We ran DFT-LDA on Nb3Pb2 in P4/mbm (remark: doubtful: it includes the strain energy of another functional's geometry) and found that its ΔE_f is 0.42 eV per atom. We ran DFT (PBEsol) on Pb3O4 in Pbam (biaxial ε_∥ = +0.5%, (001) plane) and found that its electron effective mass is 0.56 m_0. We ran SevenNet-l3i5 (machine-learned potential) on PtTi4Al5 in P4/m (-1.2% uniaxial strain along [001]) (remark: doubtful: it relaxed to a cell whose proportions differ from the given one's by over 8%) and found that its E(ε) − E(0) is 0.840 meV atom⁻¹ and its σ (uniaxial, tension positive) is -1.425 GPa. When Mg2AgGaSeO3 in Cm is calculated with DFT (PBEsol) (remark: without LO-TO splitting), the top zone-centre optical mode is 601 cm⁻¹. When Cs2PdBi2 in Cmcm is calculated with hybrid DFT (HSE06), the computed band gap is 1.01 eV. We ran DFT (PBEsol) on Nb5Ag2 in I4/mmm (biaxial ε_∥ = +2.4%, (110) plane) and found that its cell volume per atom is 17.7 Å³ per atom. When La2FeScSe6 in Fm-3m (under 2 GPa) is calculated with DFT (PBEsol), the magnetic moment is 0.09 Bohr magnetons per atom. When Au2Sn3Pb in P42/mcm is calculated with LAK, the computed band gap is 0.00 eV. We ran PET-OMat-S (machine-learned potential) on NbSn in P2_13 and found that its energy relative to the I4/mmm phase is -59.59 meV atom⁻¹. When Hf5C4As in Immm is calculated with DFT (PBEsol), the DOS near E_F (about ±0.2 eV) is 0.179 states/eV per atom, the isotropic shear modulus μ (Hill approximation) is 154.3 GPa, the Young's modulus E in the Hill approximation is 372.2 GPa, the Poisson's ratio (Voigt–Reuss–Hill average) is 0.207, the longitudinal sound speed in the polycrystalline material is 5.804 km s⁻¹ and the transverse wave speed c_T in a polycrystalline solid is 3.529 km s⁻¹. We ran r2SCAN+rVV10 on C20H16Br2 in P-1 (biaxial ε_∥ = +1.5%, (001) plane) (remark: doubtful) and found that its harmonic mean of the directional hole effective masses is 5.045 m_0. When C10H12O8 (P-1) is measured, the volume is 9.93 Å³/atom (295 K, diffraction). When C10H12O8 in P-1 is calculated with PET-OMAD-S+D3(BJ) (machine-learned potential), the cell volume per atom is 9.5 Å³ per atom. When AuInGeS4 in I-4 is calculated with hybrid DFT (HSE06), the cell volume per atom is 24.4 Å³ per atom. We ran rev-vdW-DF2 on Sn2STe in P4/mmm and found that its energy relative to the Amm2 phase is 22.08 meV atom⁻¹. We ran DFT (r2SCAN) on KRuAlH6 in P312 and found that its cell volume per atom is 11.3 Å³ per atom. We ran hybrid DFT (HSE06) on β-Ge3N4 in P6_3/m (+3% biaxial strain in (11-20), no Poisson relaxation) and found that its computed band gap is 3.12 eV.